LaPd2Ga in P63/mmc was studied in BEEF-vdW, where its ΔH_f equals -0.83 eV atom⁻¹. CH6BF4N3 in R3m (at 2 GPa) was studied in r2SCAN, where its m_h* (harmonic average over directions) equals 3.238 m₀. Within PBEsol+DMFT, tetragonal Ni3Pt4Cu intermetallic in P4/mmm (under 5 GPa) is found to have a maximum dynamically screened moment of a d shell in the paramagnetic state of 0.318 Bohr magnetons, a max. instantaneous d moment of 1.059 Bohr magnetons and a quasiparticle mass enhancement of 1.503. hexagonal copper indium sulfide (CuIn2S4) in P63mc was studied in rev-vdW-DF2, where its ΔH_f equals -0.47 eV atom⁻¹. Within r2SCAN+D3(BJ)-ATM+SOC, stannite Cu2HgGeS4 in I-42m (-1% (100) biaxial strain) is found to have an average volume per atom of 19.5 Å³/atom. In the lab, unstrained Cu2HgGeS4 (I-42m) shows a volume of 19.84 Å³/atom (diffraction). Within r2SCAN+rVV10, hexagonal iron aluminum gallium silicide (Fe6AlGaSi4) in P6/mmm is found to have a ΔH_f of -0.19 eV atom⁻¹. Within HSE06, monoclinic silver cadmium aluminum selenide (AgCd2AlSe4) in Cm (-3% uniaxial deformation along [100]) is found to have a calculated electronic band gap of 1.28 eV. Within SOGGA, PdNiSn4 in P4/mmm is found to have a density of states within about 0.2 eV of the Fermi energy of 0.399 states/eV per atom. trigonal Mg3Pb3Se2Te4 in P3m1 was studied in LDA (remark: doubtful: it includes the strain energy of another functional's geometry), where its ΔH_f equals -0.56 eV atom⁻¹. tetragonal zirconium vanadium nitride (ZrV2N) in P4/nmm was studied in PET-OMat-S (machine-learned potential), where its lowest optical phonon frequency at Γ (imaginary shown as negative) equals 104.4 cm^-1. Y2SeO6 in I-42m (on the lattice of Y2SO6) was studied in rMS-RPBEl, where its electron effective mass equals 0.82 m₀. rhombohedral Sb2Se2Te in R-3m (-2% uniaxial deformation along [11-20]) was studied in MACE-MPA-0+D3(BJ) (machine-learned potential), where its average volume per atom equals 27.7 Å³/atom. Measurements on unstrained Sb2Se2Te (R3m) find a volume of 28.79 Å³/atom (diffraction). Within HSE06, tetragonal potassium barium iridium oxide (K2BaIrO4) in I-4m2 (+2% biaxial strain parallel to (001), zero out-of-plane strain) is found to have a magnetization M of 0.00 Bohr magnetons per atom. monoclinic lead tin sulfide (Pb5SnS6) in P2/m (under 3 GPa) was studied in BEEF-vdW, where its average volume per atom equals 26.0 Å³/atom. Within HISS, tetragonal Sc3Cu4 intermetallic in I4/mmm (+1.6% (001) biaxial strain) is found to have a calculated electronic band gap of 0.00 eV. Within r2SCAN, rhombohedral Hf2NbMo3 intermetallic in R-3m is found to have a lattice constant a of 5.351 Å, a lattice parameter c of 13.33 Å, a crystallographic density D_x of 11.12 g/cm³ and an avg. NN distance r_NN of 2.836 Å. tetragonal Re4FeAl5 intermetallic in P4/mmm was studied in PBEsol, where its crystallographic density D_x equals 11.49 g/cm³, its avg. NN distance r_NN equals 2.584 Å, its lattice constant a equals 2.968 Å, its lattice parameter c equals 15.35 Å and its first-shell ⟨d⟩ at the Re site equals 2.766 Å. tetragonal tantalum vanadium germanide (TaVGe) in I4/mmm was studied in SevenNet-l3i5 (machine-learned potential), where its polycrystalline shear modulus in the Voigt-Reuss-Hill approximation equals 38.16 GPa, its Young's modulus (Voigt–Reuss–Hill average) equals 107.1 GPa, its C11 equals 205.2 GPa, its C12 equals 196.3 GPa, its C13 equals 134.0 GPa and its C33 equals 337.4 GPa. Within SevenNet-l3i5 (machine-learned potential), PbCl2-type SnCl2 (starting from the P21/c structure) (remark: doubtful: it includes the strain energy of another functional's geometry) is found to have a ΔH_f of -1.02 eV atom⁻¹. In experiments on it, the formation enthalpy is -325.1 kJ/mol (298 K, tabulated standard enthalpy of formation). Within LDA, orthorhombic Ag2CdSiTe4 in Aem2 (remark: doubtful: it includes the strain energy of another functional's geometry) is found to have a total energy with respect to the I-42m-ordered phase of 58.80 meV atom⁻¹. C3Se8 in P-1 (at 1 GPa) was studied in HSE06+D3, where its calculated direct band gap equals 2.063 eV. tetragonal RuPt2Ni2Ga5 intermetallic in P4mm (under 2 GPa) was studied in HSE06, where its calculated electronic band gap equals 0.00 eV. C16H14IN3S2 in P1 (at 3 GPa) was studied in B1WC, where its calculated electronic band gap equals 3.43 eV. cubic Pd2CoSn intermetallic in F-43m was studied in PBEsol+SOC, where its calculated electronic band gap equals 0.00 eV. Within PET-OMat-S (machine-learned potential), monoclinic CuSn2Bi intermetallic in P21/m (remark: doubtful) is found to have a ΔH_f of 0.09 eV atom⁻¹. tetragonal VFeCoGa intermetallic in P4/nmm was studied in PBEsol, where its average volume per atom equals 11.4 Å³/atom. Within r2SCAN, trigonal Nb2Co4Pt3 intermetallic in P-3m1 (remark: doubtful: the cell is unstable against strain in DFT) is found to have a C44 of 57.31 GPa, a Voigt-Reuss-Hill Poisson ratio ν_VRH of 0.378, a polycrystalline longitudinal sound velocity of 4.726 km s⁻¹, a transverse elastic wave velocity in the polycrystal of 2.092 km s⁻¹ and a Debye temperature derived from elastic moduli of 291.0 K. YAg2In2 in I4/mmm was studied in r2SCAN, where its average volume per atom equals 23.0 Å³/atom. Na2SiSe3 in Cmc21 was studied in SevenNet-0 (machine-learned potential), where its polycrystalline shear modulus in the Voigt-Reuss-Hill approximation equals 7.37 GPa, its Young's modulus (Voigt–Reuss–Hill average) equals 19.82 GPa, its Voigt-Reuss-Hill Poisson ratio ν_VRH equals 0.344, its polycrystalline longitudinal sound velocity equals 3.221 km s⁻¹, its transverse elastic wave velocity in the polycrystal equals 1.570 km s⁻¹ and its Debye temperature derived from elastic moduli equals 171.3 K. Fe5Pb in P4/mmm was studied in PBEsol, where its average volume per atom equals 13.4 Å³/atom. Within HSE06, orthorhombic lead zirconium oxide (PbZrO3) in Amm2 (+0.75% uniaxial deformation along [001]) is found to have a maximum distance from Zr to its first-shell neighbors of 2.230 Å and a strain averaged over the two transverse directions of -0.175 %. Within r2SCAN+D3(BJ), alpha-KrF2 in I4/mmm (remark: doubtful) is found to have a lattice constant a of 4.108 Å. Experiment gives KrF2 (I4/mmm) a = 4.179, c = 6.489 Å (single crystal, 148 K, single-crystal X-ray diffraction).